| Crystal | Symmetry | Case | Theory | Computed E_gap [eV] | experimental value |
|---|---|---|---|---|---|
| rhombohedral FeCu2Al4 | R-3m | - | r²SCAN | 0.00 | - |
| cubic Pd4Al | P2_13 | (001)-oriented surface, 9.9 Å film | r²SCAN | 0.00 | - |
| rhombohedral Au2Cu3 | R-3m | (0001)-oriented surface, 14.3 Å film | r2SCAN+rVV10 | 0.00 | - |
| Pt | - | slab cut parallel to the (111) plane, about 9 Å thick, with Pd for the outermost Pt | LDA | 0.00 | - |
| Hf2AlB6 | P6/mmm | (10-10) surface, 18.5 Å film | r2SCAN+SOC | 0.00 | - |
| orthorhombic Ti5Pd | Cmmm | (100)-oriented surface, 8.7 Å film | HSE06 | 0.00 | - |
| monoclinic Cu2GeS3 | Cc | - | MN12-SX | 1.24 | band gap 1.59 eV (exciton photoluminescence) |
| rhombohedral ZnPbF6 | R-3 | - | r2SCAN+rVV10 | 2.55 | - |
| monoclinic Mg2Zn3Al2 | C2/m | (110)-oriented surface, 11.1 Å film | optB88-vdW | 0.00 | - |
| BaCa4Te5 | C2/m | - | PBEsol+D3 | 1.70 | - |
| monoclinic Ca4PBr5 | C2/m | (010)-oriented surface, 4.2 Å film | HSE06 | 2.51 | - |
| Ba5SnS6 | C2/m | - | HSE06 | 2.61 | - |
| orthorhombic ordered GaP0.2As0.8 | Imm2 | - | HSE06@PBE | 1.50 | GaP0.2As0.8 (alloy, F-43m): band gap 1.67 eV (polycrystal, 1e+17 carriers per cm³, 300 K, direct, electroreflectance) |
| tetragonal TiNi2Al5 | I4/mmm | (100)-oriented surface, 7.8 Å film | LDA | 0.00 | - |
| cubic RuSeTe | P2_13 | (001)-oriented surface, 6.2 Å film | PBEsol | 0.37 | - |
| trigonal LaMnSbO6 | P312 | (11-20)-oriented surface, 10.2 Å film | r²SCAN | 1.64 | - |
| orthorhombic CaTiN2 | Pmmn | (100)-oriented surface, 9.0 Å film | HSE06 | 2.49 | - |
| Ni5In2Sn | Cmmm | - | HSE03 | 0.00 | - |
| monoclinic Bi2O2Se | C2/c | (100)-oriented surface, 4.1 Å film | HISS+SOC | 2.64 | - |
| BaAlSnH | P3m1 | (11-20) surface, 11.4 Å film | PBEsol | 0.29 | - |
| tetragonal Mn2CrCGe | I4/mcm | (100)-oriented surface, 10.4 Å film | HSE03 | 0.00 | - |
| trigonal Rb2NaIrBr6 | P-3m1 | (10-10)-oriented surface, 6.4 Å film | HSE06 | 3.33 | - |
| CaNiPd3Ga6 | P-6m2 | - | PBEsol | 0.00 | - |
| MnV5B8 | C2 | - | PBEsol | 0.00 | - |
| Y4PtIn3 | - | slab cut parallel to the (110) plane, about 10 Å thick (on the ordered crystal's own axes), with Lu for the outermost Y | HSE06 | 0.00 | - |
| tetragonal BeCN2 | I-42d | (110)-oriented surface, 5.4 Å film | HSE06 | 6.17 | - |
| CsKZn2As2 | P-3m1 | (11-20) surface, 8.4 Å film | HSE12 | 1.95 | - |
| TiMoReS6 | Cm | - | LDA | 0.00 | - |
| tetragonal KLi2F3 | I4/mmm | - | r²SCAN | 8.05 | - |
| rhombohedral Pt2Cu3Al2 | R3m | (11-20)-oriented surface, 5.5 Å film | BEEF-vdW | 0.00 | - |
| rhombohedral MgCdSTe | R3m | (11-20)-oriented surface, 4.3 Å film | r²SCAN | 3.01 | - |
| rhombohedral Cu2Sn3 | R-3c | (0001)-oriented surface, 10.5 Å film | HISS | 0.00 | - |